Computed values

orthorhombic Ag2S (Cmcm) / PBE+D3 (remark: doubtful: it relaxed to a cell whose proportions differ from the given one's by over 8%) / average volume per atom 19.0 Å³ per atom [measured: Ag2S (P21/c): volume 18.90 Å³/atom (diffraction)]